When cotunnite-type SnCl2 (Pnma) is calculated with rVV10, the V/N is 26.4 Å³/atom. When it is measured, the volume is 26.49 Å³/atom (diffraction).